Simulation summary

We ran DFT (PBE) on ordered Hf$_{0.25}$Zr$_{0.75}$O$_{2}$ (space group Amm2) (-3% biaxial strain parallel to (001)) (remark: doubtful) and found that its harmonic average of the effective mass of holes over crystal directions is 1.258 m_e.
When Hf$_{2}$Ag (space group I4/mmm) (+3% biaxial strain parallel to (001)) is calculated with DFT (PBEsol) (remark: doubtful: differences from other cells or methods may come from unequal k-meshes, smearings or other settings; without LO-TO splitting), the ω$_{max}$(Γ) is 159 cm-1.
When W2MoVS8 (space group Pmm2) is calculated with PBE+D3(BJ), the density of states N(E) averaged over approximately E$_{F}$ ± 0.4 eV is 0.235 states/eV per atom.
We ran PET-OMat-S (machine-learned potential) on Co3Cu (space group Cmmm) and found that its compression modulus is 184 GPa.
We ran DFT (PBEsol) on CaPb$_{2}$Zr$_{3}$O$_{9}$ (space group Amm2) (-1% strain applied along the [010] axis) and found that its strain energy is 0.824 meV atom⁻¹ and its uniaxial stress (+ tensile, − compressive) is -1.797 GPa.
We ran MACE-MPA-0 (machine-learned potential) on LiRhPtBi (space group F-43m) and found that its E$_{form}$ is -0.28 eV atom⁻¹.
When AgLaO$_{2}$ (space group R-3m) is calculated with PET-OMat-S (machine-learned potential), the average volume per atom is 16.2 Å3/atom.
We ran DFT (PBEsol) on cesium cadmium bromide (space group Pm-3m) (keeping the CsPbBr$_{3}$ lattice) (remark: doubtful: the gap is so narrow that the bands may be inverted) and found that its m$_{e}$* is 0.11 m_e.
When Ge$_{3}$Si$_{3}$C (space group Cm) is calculated with PET-MAD-S 1.6 (machine-learned potential), the G$_{VRH}$ is 62.51 GPa and the Young's modulus E in the Hill approximation is 154.0 GPa.
When SrPbHf$_{2}$O$_{6}$ (space group Pmm2) is calculated with MACE-MPA-0 (machine-learned potential), the G$_{VRH}$ is 69.60 GPa, the Young's modulus E in the Hill approximation is 180.6 GPa, the isotropic Poisson ratio (VRH) is 0.297, the speed of sound (longitudinal, polycrystalline) is 5.297 km/s, the transverse elastic wave velocity in the polycrystal is 2.844 km/s and the Debye temperature (elastic) is 388.3 K.
We ran SevenNet-l3i5 (machine-learned potential) on K$_{4}$RuIrO$_{6}$ (space group C2) and found that its G$_{VRH}$ is 34.99 GPa and its Young's modulus E in the Hill approximation is 93.35 GPa.
When HfZr4N5 (space group R-3m) is calculated with optB88-vdW, the average volume per atom is 12.1 Å3/atom.
We ran DFT (r2SCAN) on HfTiO4 (space group Pc) (remark: doubtful: it includes the strain energy of another functional's geometry) and found that its E$_{form}$ is -3.61 eV atom⁻¹. In experiments on HfTiO4 (orthorhombic alpha-PbO2 type, disordered, Pbcn), the formation enthalpy is -2034 kJ/mol (powder, 298 K, oxide-melt solution calorimetry with tabulated oxide enthalpies).
When In$_{3}$ScAl$_{2}$N$_{6}$ (space group P31m) is calculated with DFT (r2SCAN), the static k value is 10.9.
We ran DFT (PBEsol) on Ge$_{2}$N$_{2}$O (space group Cmc2$_{1}$) and found that its average volume per atom is 13.9 Å3/atom. In the lab, it shows a volume of 13.68 Å³/atom (diffraction).
When cubic perovskite CaMoO3 (space group Pm-3m) is calculated with DFT (PBEsol), the density of states N(E) averaged over approximately E$_{F}$ ± 0.2 eV is 0.363 states/eV per atom.
When antimony selenobromide (space group Pnma) is calculated with PBEsol+D3(BJ), the calculated energy gap is 1.16 eV. In experiments on it, the band gap is 1.92 eV (single crystal, photoconductivity spectrum).
When thortveitite-type In2Ge2O7 (space group C2/m) is calculated with SevenNet-l3i5 (machine-learned potential), the average volume per atom is 13.5 Å3/atom. Measurements on it find a volume of 12.73 Å³/atom (300 K, diffraction).
We ran DFT (PBEsol) on BaSrPb$_{2}$O$_{6}$ (space group Pmma) (ordered Pmma structure with 67% unlike-atom pairs) and found that its harmonic average of the effective mass of holes over crystal directions is 1.632 m_e and its energy relative to the Imm2 ordering is 4.097 meV atom⁻¹.
We ran HSEsol on Ba3SiS (space group P3m1) (at 2 GPa) and found that its calculated direct gap E$_{g}$,dir is 0.830 eV.
We ran MACE-MPA-0 (machine-learned potential) on NiAs-type nickel(II) sulfide (+2.4% biaxial strain parallel to (0001)) and found that its average volume per atom is 13.9 Å3/atom. As measured, unstrained NiS (P63/mmc) has a volume of 13.71 Å³/atom (300 K, diffraction).
When manganese aluminum boride MAB phase is calculated with DFT (PBE), the density of states N(E) averaged over approximately E$_{F}$ ± 0.2 eV is 0.504 states/eV per atom, the spin polarization ratio near the Fermi energy is 32.36 % and the maximum site-projected spin moment is 0.404 μ_B. In experiments on Mn2AlB2 (Cmmm), the ordered moment is 0.71 μB (for Mn, 1.6 K, neutron powder diffraction).
When WSTe (space group P6$_{3}$mc) (ordered P3m1 structure with 40% unlike-atom pairs) is calculated with SevenNet-l3i5+D3(BJ) (machine-learned potential), the energy relative to the P-3m1 ordering with 10% unlike pairs is -8.156 meV atom⁻¹.
We ran PET-OMAD-S+D3(BJ) (machine-learned potential) on SnSi4C5 (space group R3m) and found that its E$_{form}$ is 0.00 eV atom⁻¹.